First-principles data

Formula, Symmetry, Case, Theory, Result, lab value
TiTa5C6, "P-3m1, #164", -, DFT-r2SCAN, density of states N(E) averaged over approximately E_F ± 0.4 eV 0.296 states/eV per atom, -
Co2RuSi, "Fm-3m, #225", -, DFT-r2SCAN, total magnetic moment per atom 1.2 μ_B/atom, -
SnCdTeSe, C2, -, DFT-PBE, density of states N(E) averaged over approximately E_F ± 0.2 eV 0.212 states/eV per atom; Hill shear modulus 14.09 GPa; Young's modulus E in the Hill approximation 37.05 GPa, -
BaB6, "Pm-3m, #221", "(110) biaxial strain, ε_∥ = -3.6%, ε_⊥ = 0", PBE+D3(BJ), energy relative to the unstrained structure 37.35 meV per atom; average in-plane stress (tensile positive) -16.41 GPa, -
SnPtS4, "P3m1, #156", -, r²SCAN+D3(BJ), hole conductivity effective mass (directional harmonic mean) 1.306 m0, -
Co2PBr, P-6m2, -1% biaxial strain in the (0001) plane, DFT-PBE, mean Fermi speed 2.110 10⁵ m/s; energy relative to the unstrained structure 2.071 meV per atom; average in-plane stress (tensile positive) -2.288 GPa, -
Tl3AsSe3, "R3m, #160", external pressure of 2 GPa, DFT-PBE, mean atomic volume 28 Å³ per atom, Tl3AsSe3 (R3m) at ambient pressure: volume 28.50 Å³/atom (diffraction)
LiInO2, "P4/mmm, #123", initial symmetry P4/mmm, DFT-PBEsol, formation enthalpy -1.4 eV per atom, -
Ba2Sn, "Pnma, #62", [001] axis strained uniaxially by +1.5%, DFT-PBE, lattice constant a 8.776 Å; lattice parameter b 5.666 Å; cell length c 10.88 Å; ρ 4.831 g/cm3; average distance from each atom to its closest neighbor 3.576 Å; shortest Ba–X distance (X in the first shell) 3.537 Å, -
LiPSe2, "Cc, #9", biaxially strained by +0.8% in the (100) plane, DFT-PBEsol, hole conductivity effective mass (directional harmonic mean) 0.372 m0; energy relative to the unstrained structure 0.658 meV per atom; average in-plane stress (tensile positive) 0.585 GPa, -
cubic perovskite PbTiO3, -, Pmmm initial structure, LDA+U, energy per atom referenced to the Pm-3m structure 0.00 meV per atom, -
Fe4Co2PtNi, "Amm2, #38", -, DFT-PBEsol, mean atomic volume 12 Å³ per atom, -